Computed values

Bi₂InN₃ (No. 164)
functional: HSE06
calculated electronic band gap: 0.00 eV

indium monosulfide, two-dimensional structure
functional: HSE06@PBE
calculated electronic band gap: 2.42 eV

SnSi3C4 (P-43m), -3.6% uniaxial strain along [111], other dimensions held
functional: LDA
ΔE vs. the undeformed cell: 22.42 meV per atom
σ_uniaxial (tensile > 0): -17.98 GPa

ordered W₀.₇₅Mo₀.₂₅O₂ (No. 44)
functional: rev-vdW-DF2
atomic volume: 11.6 A^3/atom

Pb₂CoMgO₄ (No. 123)
functional: r²SCAN
remark: doubtful: it includes the strain energy of another functional's geometry
E_f: -1.15 eV atom⁻¹

hexagonal H₂CdO₂
functional: HSE06@PBE
calculated minimum direct energy gap: 3.733 eV

TaVN₂ (No. 44)
functional: PET-OMAD-S (machine-learned potential)
remark: without LO-TO splitting
highest phonon wavenumber at q = 0 (without LO–TO splitting): 646 1/cm

Hg₄SSe₂Te (No. 8), in the unit cell of Pb₄SSe₂Te
functional: r²SCAN+rVV10
D(E) averaged from about 0.2 eV below to about 0.2 eV above EF: 0.149 states/eV per atom

manganese(II) chloride (No. 12), +4.5% shear, axes [010] and [100]
functional: rev-vdW-DF2
net magnetic moment μ: 0.00 Bohr magnetons per atom

ordered InP₀.₈Sb₀.₂ (No. 160), (112̄0)-plane biaxial strain: +1%
functional: GGA-PBEsol
calculated electronic band gap: 0.00 eV

BaCdPF (No. 129), (001)-plane biaxial strain: +3%
functional: HSE06@PBE
calculated minimum direct energy gap: 1.604 eV

Rb₂O₆IBr (No. 8)
functional: MACE-MPA-0 (machine-learned potential)
Voigt–Reuss–Hill shear modulus: 9.87 GPa
Young's modulus (Voigt–Reuss–Hill average): 24.49 GPa
Poisson's ratio from the Hill-averaged bulk and shear moduli: 0.240
vL (polycrystal): 2.734 km s⁻¹
transverse elastic wave velocity in the polycrystal: 1.599 km s⁻¹
Debye characteristic temperature from elastic data: 193.3 K

Ge₂SiC (No. 8)
functional: MACE-MPA-0 (machine-learned potential)
atomic volume: 16.0 A^3/atom

CaHgC₂O₆ (No. 148)
functional: GGA-PBEsol
Debye characteristic temperature from elastic data: 304.3 K

WAsI (No. 187)
functional: SCAN
Fermi-level density of states: 0.830 states/eV per atom

CeCo₂SnGe (No. 107)
functional: PET-OMat-S (machine-learned potential)
B0: 95 GPa

MgCd₂ (No. 227)
functional: r²SCAN
atomic volume: 22.0 A^3/atom

Ca₅Cr₂Sb₆ (No. 55)
functional: GGA-PBE
maximum atom-resolved spin moment: 3.160 Bohr magnetons

1T-TiTe2 (P-3m1)
functional: r²SCAN+rVV10
atomic volume: 27.4 A^3/atom
experiment: volume 26.76 Å³/atom (diffraction)

FeNi₃S₈ (No. 148)
functional: GGA-PBEsol
atomic volume: 13.7 A^3/atom

Al₂TaRu₃ (No. 123)
functional: GGA-PBE
E_f: -0.66 eV atom⁻¹

CdSe, sheet
functional: LDA
lowest ω_opt(Γ) (< 0 if imaginary): 80.01 1/cm

PtNi3SiGe3 (Pm), -1.6% uniaxial strain along [001]
functional: GGA-PBEsol
D(E) averaged from about 0.2 eV below to about 0.2 eV above EF: 0.295 states/eV per atom
ΔE vs. the undeformed cell: 1.569 meV per atom
σ_uniaxial (tensile > 0): -2.244 GPa

calcite-type VBO3 (R-3c)
functional: GGA-PBE
D(E) averaged from about 0.2 eV below to about 0.2 eV above EF: 0.417 states/eV per atom
electron spin polarization in an energy window around EF: 100 %
Voigt–Reuss–Hill shear modulus: 93.86 GPa
Young's modulus (Voigt–Reuss–Hill average): 241.4 GPa
single-crystal elastic constant C11: 374.2 GPa
single-crystal elastic constant C12: 147.9 GPa